First-principles data

TeP2O6F2 (No. 147) / HSE06+BSE / binding energy of the lowest direct exciton 0.802 eV / energy of the lowest bright exciton 4.338 eV / refractive index at 589 nm with excitons 1.867
BaMg6Al2 (P4/mmm) / PET-MAD-S 1.6 (machine-learned potential) (remark: without LO-TO splitting) / top optical phonon 274 cm⁻¹
magnesium metasilicate ilmenite / HSE / lattice constant a 4.724 Å / lattice constant c 13.56 Å / density 3.816 g/cm³ / mean distance to the nearest neighbour 1.809 Å / shortest distance from Si to its first shell of neighbours 1.763 Å / longest distance from Si to its first shell of neighbours 1.820 Å [lab value: a = 4.729, c = 13.561 Å (single crystal, single-crystal X-ray diffraction), density = 3.795 g/cm³ (ilmenite structure, 298 K)]
Ta3Cu2 (No. 139) / mBEEF / volume 15 Å³ per atom